Simulation summary

PBEsol gives NbPt3 (I4/mmm) (-1.2% isotropic strain within the (001) plane) a volume per atom of 15.2 A^3/atom. Measurements on unstrained NbPt3 (P21/m) find a volume of 15.35 Å³/atom (diffraction).